| formula | symmetry | case | theory | remark | result | experimental value |
|---|---|---|---|---|---|---|
| Fe3CrTe4 | P-43m, cubic | -2% (001) biaxial strain | v2-sregTM | doubtful: the cells may be in different spin or electronic states, so their differences needn't come from the stated change | total magnetic moment per atom 0.97 μB/atom | - |
| β-lead(II) oxide | - | under an applied pressure of 3 GPa | rev-vdW-DF2 | - | average volume per atom 17.9 Å3/atom | PbO (Pbcm) at ambient pressure: volume 19.08 Å³/atom (diffraction) |
| PtCo3 | Imm2 | - | DFT-PBEsol | - | Debye temperature ΘD from the average sound velocity 446.0 K | - |
| In3PAs2 | Pm, monoclinic | Pm-type order, 44% pairs of dissimilar atoms | DFT-HSE06 | - | enthalpy of formation -0.35 eV/atom | - |
| GaPdMn2N | P4/mmm | - | PET-OMat-S (machine-learned potential) | not the ground state | bulk modulus B0 87 GPa | - |
| TiZnCu2S4 | I-4, tetragonal | - | PET-MAD-S 1.6 (machine-learned potential) | - | Voigt–Reuss–Hill shear modulus 21.94 GPa; Hill-averaged Young's modulus 60.43 GPa; C11 99.58 GPa; C12 71.87 GPa; C13 73.64 GPa; C33 100.7 GPa | - |
| AlNiMg2 | P63/mmc, hexagonal | uniaxial strain ε = -1.5% along [1-100] | EAM (force field) | - | E_strain 0.422 meV atom⁻¹; uniaxial stress (tension positive) -0.480 GPa | - |
| NaZnSb | P4/nmm | - | DFT (LDA) | - | average volume per atom 22.5 Å3/atom | volume 24.61 Å³/atom (diffraction) |
| Ti2HfN2 | Immm, orthorhombic | - | PBEsol+DMFT | - | largest long-lived d-shell local moment in the paramagnetic state 0.085 μ_B; largest instantaneous d-electron local moment 1.505 μ_B; quasiparticle mass renormalization 1.141 | - |
| Ni4Co2FeMn | Pmm2, orthorhombic | -4.5% (001) biaxial strain | WC | - | mean density of states in a window of roughly ±0.2 eV centred on EF 1.046 states/eV per atom; spin polarization near the Fermi level -17.38 %; maximum site-projected spin moment 2.926 μ_B | - |
| PdS2Br6 | P-1, triclinic | - | DFT (LDA) | doubtful | mh* (harmonic average over directions) 1.365 m0 | - |
| uranium digermanide (UGe2) | Cmmm, orthorhombic | +4.5% (100) biaxial strain | DFT-r2SCAN | - | total magnetic moment per atom 0.76 μB/atom | unstrained UGe2 (Cmmm): saturation moment per atom 0.48 μB (spontaneous moment from magnetization) |